First-principles data

Experimentally, UCoGa5 (P4/mmm) has a density of 8.88 g/cm³ (HoGa5Co type, single crystal, X-ray density, X-ray diffraction) and a = 4.233, c = 6.723 Å (diffraction). Within PBEsol, UCoGa5 in P4/mmm, No. 123 is found to have a density of 9.312 g cm⁻³, a mean NN distance of 2.579 Å, an a-axis length of 4.179 Å, a c-axis lattice parameter of 6.593 Å and an average Co-site bond length (8 nearest neighbors) of 2.449 Å.